Simulation summary

Compound & Symmetry & System & observed & Functional & Remark & Result \\
\hline
Li5Cu2Ge2 & P-3m1 & - & - & DFT (r2SCAN) & - & mean atomic volume 13.8 Å³/atom \\
SrCaHgSbAs & Cmc2_1 & - & - & DFT (r2SCAN) & - & density 5.89 g/cc; ΔE vs. competing phases 34 meV per atom; cohesive energy (E_coh) 2.92 eV/atom \\
Ca2NbN3 & P-1 & - & - & DFT (r2SCAN) & - & calculated E_g 1.41 eV \\
YAlI & P-3m1 & - & - & r2SCAN+rVV10 & - & density 4.50 g/cc; ΔE vs. competing phases 4 meV per atom; cohesive energy (E_coh) 4.22 eV/atom; electronic DOS g(E_F) 0.35 per eV per atom \\
Na2PbSnF6 & R3 & - & - & hybrid DFT (HSE06) & - & calculated minimum direct band gap 4.90 eV \\
RbHTeO3 & P1 & wavelength: 1064 & - & at 1064 nm, r2SCAN carried to HSE06's gap by Miller's rule & - & highest phase-matchable effective SHG coefficient at 1064 nm 1.47 pm/V; phase-matched figure of merit d_eff²/n³ at 1064 nm 0.53 pm²/V²; powder d_eff (λ = 1064 nm) 3.56 pm/V; maximum second-order NLO coefficient d with the second harmonic co-polarized with the 1064 nm pump 8.27 pm/V \\
LiSi(HF2)F4 & C2/c & gap: G0W0 & - & the Bethe-Salpeter equation (on r2SCAN's bands) & - & Bethe-Salpeter binding energy E_b of the first singlet exciton 2.212 eV; first bright exciton energy above S_1 609 meV; energy difference ΔE between the first non-dark singlet state and the lowest singlet state 609 meV; first bright exciton's total oscillator strength 0.48 per nm³; first bright exciton's oscillator strength in its most strongly absorbed polarisation 1.5 per nm³; E(S_1) − E(T_1) 184.8 meV \\
ThRhSb & R3m & - & - & DFT (r2SCAN) & - & E_form -1.07 eV/atom \\
VNiB3 & Cmcm & element: Ni & - & r2SCAN, harmonic & - & RMS displacement of Ni along one axis at 298 K (r2SCAN) 0.062 Å \\
Cu2ZrIn & Fm-3m & - & volume 16.15 Å³/atom (diffraction) & DFT (r2SCAN) & - & mean atomic volume 16.3 Å³/atom \\
Cs2PdCl4F & I4/mmm & - & - & DFT-PBEsol & - & E_form -1.51 eV/atom \\
YTh2Se4 & C2/m & - & - & r2SCAN+rVV10 & - & density 7.36 g/cc; ΔE vs. competing phases 77 meV per atom; cohesive energy (E_coh) 5.91 eV/atom; electronic DOS g(E_F) 0.40 per eV per atom \\
Th5Si3 & P6_3/mcm & - & - & DFT (r2SCAN) & - & E_form -0.56 eV/atom \\
Ce2N2Se & P-3m1 & - & - & DFT (r2SCAN) & - & density 6.89 g/cc; ΔE vs. competing phases -113 meV per atom; cohesive energy (E_coh) 5.91 eV/atom \\
Mo2Al3B10 & R-3m & - & - & DFT (r2SCAN) & - & net magnetic moment μ 0.00 μB per atom \\
Sr2Nb5O9 & P4/mmm & - & - & r2SCAN+rVV10 & - & calculated E_g 0.00 eV \\
TaVH4 & P4/mmm & element: H & - & PET-OMat, harmonic, on a structure that the potential relaxed and DFT didn't & - & lowest Γ-point optical phonon frequency from a machine-learned potential (negative if imaginary) 160 cm-1; MLIP highest zone-center phonon frequency without the non-analytical correction 1411 cm-1; MLIP-predicted frequency of the softest cell-doubling mode (negative for an unstable mode) 70 cm-1; most negative phonon frequency (MLIP, 0 if no imaginary modes) 0 cm-1; highest phonon frequency from a machine-learned interatomic potential 1468 cm-1; average phonon frequency from a machine-learning interatomic potential 891 cm-1 \\
ErTl & Pm-3m & - & - & PBEsol, Reuss's bound at 300 K & - & B_R (300 K, PBEsol) 60.3 GPa \\
Ba2Sn & Fm-3m & - & - & HSE06, of the electrons alone, at long wavelengths & - & n_max − n_min 0.000; refractive index (RI) 3.000 \\
ZnGeSbP & Pna2_1 & - & - & hybrid DFT (HSE06) & - & calculated minimum direct band gap 1.14 eV; calculated electronic band gap E_g with SOC included 0.89 eV \\
SiB3N3H4 & P2_1/c & - & - & hybrid DFT (HSE06) & - & calculated minimum direct band gap 5.73 eV \\
SbSeI & Pnma & - & band gap 1.7 eV (powder, diffuse reflectance) & an optimally tuned hybrid with spin-orbit coupling & - & calculated E_g 2.02 eV \\
RbBeF3 & Pm-3m & - & - & hybrid DFT (HSE06) & - & E_form -2.79 eV/atom \\
AgSb6PTe2 & R-3m & - & - & r2SCAN+rVV10 & - & E_form 0.05 eV/atom \\
Ni2PdBe3 & P4/mmm & - & - & DFT (r2SCAN) & - & r2SCAN square-wire resistivity ρ (w = 8 nm, T = 300 K) 16.1 μΩ-cm \\
ZrSiSe & P4/nmm & - & density 5.98 g/cm³ (tetragonal, X-ray density) & r2SCAN+rVV10 & - & density 5.92 g/cc; ΔE vs. competing phases -109 meV per atom; cohesive energy (E_coh) 5.72 eV/atom; electronic DOS g(E_F) 0.09 per eV per atom \\
NiHfSe2 & P3m1 & - & - & DFT (r2SCAN) & without LO-TO splitting & highest phonon wavenumber at q = 0 (without LO–TO splitting) 242 cm-1 \\
Hf2GeTe2 & R3m & - & - & r2SCAN+rVV10 & - & calculated E_g 0.00 eV \\
Ba13Sn8Si6As22 & I-42m & - & - & hybrid DFT (HSE06) & - & calculated E_g 1.18 eV \\
Sc6IrTe2 & P-62m & - & - & DFT (r2SCAN) & - & mean atomic volume 22.1 Å³/atom \\
RbPt & Cmcm & - & - & r2SCAN+rVV10 & - & E_form 0.01 eV/atom \\
GdThRu6B4 & Pmmm & - & - & DFT (r2SCAN) & the magnetic order is undecided & net magnetic moment μ 0.00 μB per atom \\